DFT results

Compound & Space group & Case & Theory & Remark & Result & lab value \\
\hline
HfZrP$_{2}$I$_{2}$ & - & isolated sheet & DFT (LDA) & - & wavenumber of the lowest-lying optical phonon at the Brillouin zone centre (negative if imaginary) 34.59 cm⁻¹ & - \\
alpha-Sn & Fd-3m & - & RPBE & without LO-TO splitting & highest optical phonon frequency at Γ 169 cm⁻¹ & Sn (alpha (diamond cubic), Fd-3m): highest zone-centre phonon 196.7 cm⁻¹ (film, 300 K, Raman mapping) \\
InGa2AlO6 & R3 & -1.5% biaxial strain in the (0001) plane & PBE+D3 & - & m$_{e}$* 0.26 m₀ & - \\
LaSi2TaO8 & I-4m2 & - & SevenNet-0 (machine-learned potential) & - & c$_{44}$ 43.85 GPa; ν$_{VRH}$ 0.351; longitudinal sound velocity v$_{l}$ (polycrystalline) 6.738 km/s; aggregate shear-wave velocity V$_{S}$ 3.230 km/s; Debye characteristic temperature from elastic data 471.7 K & - \\
Ti8Al4CN3 & P-3m1 & -1% biaxial strain in the (0001) plane & DFT-r2SCAN & - & near-Fermi-level density of states (DOS, window half-width ≈ 0.4 eV) 0.419 states/eV per atom; E$_{strained}$ − E$_{unstrained}$ 2.987 meV per atom; average in-plane normal stress (+ tensile, − compressive) -3.578 GPa & - \\
Cd$_{2}$ZnTe$_{3}$ & Cm, monoclinic & Imm2 order & bond-order (force field) & - & mean atomic volume 31.7 Å^3/atom & - \\
alpha-titanium & - & at 16 GPa & DFT-PBE & - & in-plane ρλ product 11.71 10⁻¹⁶ Ω m²; ρ$_{0λ}$ along c 8.458 10⁻¹⁶ Ω m² & - \\
ZrO2 & P42/nmc & +1.2% uniaxial strain along [110] & GW (G0W0@PBE) & - & computed smallest direct gap 5.567 eV & ZrO2 (tetragonal, P42/nmc): smallest direct gap 5.87 eV (film, nanostructure, 5 nm layers in Al2O3 nanolaminate, Al2O3 absorption subtracted, optical transmission and reflection) \\
scandium chromite (ScCrO$_{3}$) & R3c, rhombohedral & - & DFT-PBE & - & mean atomic volume 10.8 Å^3/atom & - \\
BaIn$_{2}$Te$_{4}$ & - & isolated sheet, on the lattice of BaBi2Te4 & DFT-r2SCAN & doubtful & hole effective mass (harmonic mean over directions) 0.389 m₀ & - \\
Nd$_{2}$Zn$_{3}$Tl$_{3}$ & Pmmm, orthorhombic & -0.8% biaxial strain in the (010) plane & PET-OMat-S (machine-learned potential) & - & mean atomic volume 24.4 Å^3/atom & - \\
B2 PdAl & Pm-3m & +0.5% biaxial strain in the (110) plane & DFT-PBEsol & - & near-Fermi-level density of states (DOS, window half-width ≈ 0.2 eV) 0.312 states/eV per atom; mean Fermi velocity ⟨v$_{F}$⟩ 10.63 10⁵ m/s; E$_{strained}$ − E$_{unstrained}$ 0.594 meV per atom; average in-plane normal stress (+ tensile, − compressive) 1.319 GPa & - \\
Sn3GeSi2N8 & Pm & -1.2% biaxial strain in the (001) plane & DFT-PBEsol & - & maximum distance from Sn to its first-shell neighbors 2.103 Å; lattice strain Δd/d$_{0}$ of the (001) planes 0.834 % & - \\
ordered PbS$_{0.25}$Te$_{0.75}$ & Pm, monoclinic & - & DFT-PBEsol & doubtful & hole effective mass (harmonic mean over directions) 0.135 m₀ & - \\
BaEu$_{3}$O$_{4}$ & Pm$\bar{3}$m, cubic & - & DFT-r2SCAN & - & largest local spin magnetic moment μ$_{spin}$ 6.708 Bohr magnetons & - \\
ScAlN2 & P4/mmm & +2% uniaxial strain along [100], other dimensions held & RPBE & - & computed E$_{g}$ 0.77 eV & - \\
HgSb$_{3}$ & Pm$\bar{3}$m, cubic & on the lattice of HgBi3 & DFT (LDA) & - & mean NN distance 3.411 Å; average distance from the Sb site to its 12 nearest neighbors 3.411 Å & - \\
pre-perovskite PbTiO3 & I4/m & +2.25% biaxial strain in the (001) plane & DFT-PBEsol & - & lattice parameter along the a axis 12.66 Å; c lattice constant 3.736 Å; theoretical density 6.724 g/cm^3; mean NN distance 1.917 Å; minimum distance from Ti to its nearest neighbors 1.777 Å; maximum distance from Ti to its first-shell neighbors 1.938 Å & unstrained PbTiO3 (I4/m): a = 12.385, c = 3.82 Å (293 K, synchrotron powder diffraction); unstrained PbTiO3 (tetragonal, P4mm): density 7.999 g/cm³ (single crystal) \\
ordered Ge$_{0.375}$Si$_{0.625}$ & Pmm2, orthorhombic & +1% biaxial strain in the (001) plane & GFN1-xTB (tight binding) & - & wavenumber of the lowest-lying optical phonon at the Brillouin zone centre (negative if imaginary) 71.45 cm⁻¹ & - \\
Cd$_{2}$ZnS$_{3}$ & P3m1, trigonal & - & PET-MAD-S 1.6 (machine-learned potential) & - & mean atomic volume 23.3 Å^3/atom & - \\
TlGa$_{3}$AlN$_{5}$ & R3m, rhombohedral & - & DFT-PBEsol & - & computed E$_{g}$ 0.00 eV & - \\
ferroelectric LiNbO3 & R3c & -1% uniaxial strain along [1-100] & DFT (LDA) & - & computed smallest direct gap 3.477 eV & unstrained LiNbO3 (R3c): smallest direct gap 3.9 eV (single crystal, 298 K, direct transition) \\
MgCd$_{2}$ZnS$_{4}$ & P3m1, trigonal & - & SevenNet-0+D3(BJ) (machine-learned potential) & - & mean atomic volume 23.0 Å^3/atom & - \\
CdHgBe$_{2}$S$_{4}$ & P3m1, trigonal & - & DFT-r2SCAN & - & mean atomic volume 19.6 Å^3/atom & - \\